Simulation summary

According to PET-OMat-S+D3(BJ) (machine-learned potential), trigonal Te4As3PI4 (P3m1) has an atomic volume of 31.1 Å³/atom.
At the rigid-ion Morse (force field) level, tetragonal ordered Sn0.5Si0.5O2 (I-4) (+3% (001) biaxial strain) (remark: doubtful) shows an atomic volume of 22.7 Å³/atom.
At the DFT (PBEsol) level, WPt2 (Immm) (+3% biaxial strain in the (001) plane) shows an atomic volume of 15.6 Å³/atom.
At the r2SCAN meta-GGA level, rhombohedral Au2PdSn intermetallic (R3m) shows an atomic volume of 20.1 Å³/atom.
At the DFT-LDA level, monoclinic BaO2 (barium peroxide) (C2/m) shows an atomic volume of 15.7 Å³/atom. Experiment gives BaO2 (I4/mmm) a volume of 16.52 Å³/atom (diffraction).
At the PET-OMAD-S (machine-learned potential) level, rhombohedral tin zirconium iodide SnZrI6 (R-3) shows an atomic volume of 38.4 Å³/atom.
According to DFT (PBEsol), trigonal magnesium europium arsenide Mg2EuAs2 (P-3m1) (-1.5% (0001) biaxial strain) has an atomic volume of 22.9 Å³/atom.
According to r2SCAN+D4, trigonal GaSiO3 (P-31m) has an atomic volume of 11.3 Å³/atom.
According to DFT-LDA, SnPb2O4 (P1) (+4.5% biaxial strain in the (001) plane) has an atomic volume of 17.6 Å³/atom.
According to DFT (PBEsol), tetragonal barium tungsten nitride Ba3W2N6 (I4/mmm) has an atomic volume of 16.2 Å³/atom.
At the SevenNet-0 (machine-learned potential) level, monoclinic La3Fe2RuCo6 intermetallic (C2/m) shows an atomic volume of 17.9 Å³/atom.
At the r2SCAN meta-GGA level, cubic HfAuZn2 intermetallic (F-43m) shows an atomic volume of 16.6 Å³/atom.
According to HSE06 hybrid DFT, triclinic NbMoW10 intermetallic (P-1) has an atomic volume of 15.9 Å³/atom.
At the HSE06 hybrid DFT level, D022 Ni3V (I4/mmm) shows an atomic volume of 10.8 Å³/atom. When it is measured, the volume is 11.14 Å³/atom (diffraction).
At the AM05 level, ZnGaSnBi3 (C2) shows an atomic volume of 34.6 Å³/atom.
At the PET-OMAD-S+D3(BJ) (machine-learned potential) level, tetragonal ordered Ga0.25Al0.75N (P-4m2) shows an atomic volume of 10.5 Å³/atom.